First-principles data

Within LDA, LaCo4B in P6/mmm, no. 191 (compare: mixture) is found to have a computed band gap in LDA of 0.00 eV.
Within r2SCAN+rVV10, the (11-1) surface of AgBi15O8F32 in P1 (remark: may be polar) is found to have a surface energy of 0.50 J/m2.
Ti23RuO48 in Cm, no. 8 was studied in r2SCAN+U, where its bulk modulus equals 197 GPa.
zinc blende magnesium sulfide was studied in r2SCAN+rVV10, where its volume equals 22.5 Å³/atom. Experimentally, MgS (Fm-3m) has a volume of 17.61 Å³/atom (diffraction).
Within r²SCAN, Ti7Nb2C6Sb2 in C2/m, no. 12 is found to have a volume of 13.8 Å³/atom.
CaMgP8 in P-1, no. 2 was studied in r2SCAN+rVV10, where its computed least direct gap equals 1.14 eV.
The (010) surface plane of YNi4Ge in Cmmm, no. 65 was studied in r²SCAN, where its adsorption energy of whole NH3 in r2SCAN equals -0.90 eV.
V8O7 in Fm-3m, no. 225 was studied in r²SCAN, where its volume equals 10.2 Å³/atom.